Fe7Se8 (P3121): calculated and measured properties

### Curie temperature
| source | value | notes |
|---|---|---|
| DFT-r2SCAN | 677 K | calculated |
| experiment | 189 °C, or 462 K | hexagonal 3C |

### Volume
| source | value | notes |
|---|---|---|
| DFT-r2SCAN | 18.37 Å³/atom | calculated |
| experiment | 17.27 Å³/atom | diffraction |